Calculations on Sc3Se2S2 [#12] (+2% biaxial strain in the (001) plane) with HISS+SOC yield a volume of 21.8 Å3/atom.

With HSE, we obtain for BaRuAs [P4/nmm] (-2% biaxial strain in the (001) plane) a volume of 28.1 Å3/atom.

Calculations on Ge2Sn4Se5Te [#156] (-1.5% biaxial strain in the (11-20) plane) with SevenNet-l3i5 (machine-learned potential) (remark: without LO-TO splitting) yield a top zone-centre optical mode of 176 cm⁻¹.

Calculations on SiSn [Imm2] (-1.5% uniaxial strain along [001]) with r²SCAN yield a volume of 28.4 Å3/atom.

Calculations on BaAu2BP [#107] with GGA-PBEsol (remark: without LO-TO splitting) yield a top zone-centre optical mode of 783 cm⁻¹.

With GGA-PBEsol, we obtain for Ag7TaO6 [#146] (remark: doubtful) an ε∞ (isotropic average) of 7.302 and an isotropically averaged refractive index n(λ → ∞) of 2.702.

Calculations on InGaN2 [#160] with HISS yield a theoretical smallest direct gap of 2.026 eV. As measured, In0.5Ga0.5N (alloy, wurtzite, P63mc) has a band gap of 1.75 eV (film, 295 K, optical absorption).

Calculations on Ca4H5F3 [P-43m] with mBEEF yield a ΔHf of -1.97 eV per atom.